Simulation summary

Formula & Space group & Case & Theory & Remark & Result & experiment \\
\hline
(101) MgPd₄Cu₃ surface & P4/mmm, #123 & top layer a half layer of Pd, then MgCu, 2 Pd and 2 Cu and, on the other side, top layer a half layer of Pd, then 2 Cu, 2 Pd and MgCu & DFT-r2SCAN & - & average surface energy 1.83 J/m^2; mean direction-averaged surface stress (tensile positive) 1.3 N/m & - \\
(0001) ω-titanium surface & - & top layer a half layer of Ti, then 2 Ti & DFT-r2SCAN & - & work function φ 3.60 eV & Ti (P63/mmc): work function = 4.45 eV ((0001) face) \\
CaFe2O4-type strontium yttrium oxide & - & Cl_O, Wyckoff 4c, x = 0.07, y = 0.25, z = 0.58 & r2SCAN with HSE06 band edges & further charges may be stable & number of unpaired spins in charge state +1 0.00; number of unpaired spins in charge state 0 1 & - \\
molybdenite (molybdenum(IV) sulfide) & P6₃/mmc, #194 & Re_Mo–C_S pair & DFT-HSE06 & the donor level of Re_Mo is probably too deep & association energy (positive = bound) for EF at the VBM 0.19 eV; association energy (positive = bound) for EF at midgap 0.71 eV; association energy (positive = bound) for EF at the CBM 0.78 eV; association energy (positive = bound) for neutral defects 1.08 eV & - \\
BGO (Bi₄Ge₃O₁₂) & I-43d, #220 & Cl_O & DFT-HSE06 & further charges may be stable & (+/−) CTL above the VBM 2.97 eV; (+/−) CTL below the CBM 1.99 eV & - \\
cesium tellurate (Cs₂TeO₄) & Pnma, #62 & (001) facet, top layer Cs, then 2 O & DFT-r2SCAN & - & surface energy γ 0.20 J/m^2 & - \\
KErO₂ & R-3m, #166 & V_O & DFT-HSE06 & further charges may be stable; 4f levels left out & (2+/+) CTL above the VBM 2.61 eV; (2+/+) CTL below the CBM 3.03 eV; (+/0) CTL above the VBM 4.17 eV; (+/0) CTL below the CBM 1.47 eV & - \\
Bi₂GeO₅ & Cmc2₁, #36 & V_Bi, Δμ at the growth limit of lowest defect ΔHf & r2SCAN with HSE06 band edges & further charges may be stable & energy of defect formation with the Fermi level at the gap centre 2.89 eV & - \\